DFT-PBE predicts that CeNi4Si [Cmmm, No. 65] (-0.75% equibiaxial strain in (001)) has an atomic volume of 13.8 Å³/atom.
DFT-PBE gives AsMg2Mn2 [Fmm2, No. 42] an atomic volume of 18.0 Å³/atom.
DFT-PBEsol predicts that cubic CTa has an atomic volume of 11.0 Å³/atom. As measured, it has a volume of 11.04 Å³/atom (diffraction).
DFT-PBEsol gives CoCu [Pmmn, No. 59] an atomic volume of 10.8 Å³/atom.
DFT-PBEsol predicts that Sr2Mn2O5 [Pbam] (remark: not the ground state) has an atomic volume of 12.4 Å³/atom. In the lab, it shows a volume of 12.58 Å³/atom (diffraction).
PET-OMat-S (machine-learned potential) gives Fe4Ni [Fmmm, No. 69] (+1% equibiaxial strain in (001)) an atomic volume of 11.6 Å³/atom.
PET-MAD-S 1.6 (machine-learned potential) gives O3W [P-42_1m, No. 113] an atomic volume of 13.9 Å³/atom. When O3W (P21/c) is measured, the volume is 13.24 Å³/atom (diffraction).
PBE+D3(BJ) predicts that PtSe4Zr [P2/m, No. 10] (+3% axial strain in the [100] direction) has an atomic volume of 22.7 Å³/atom.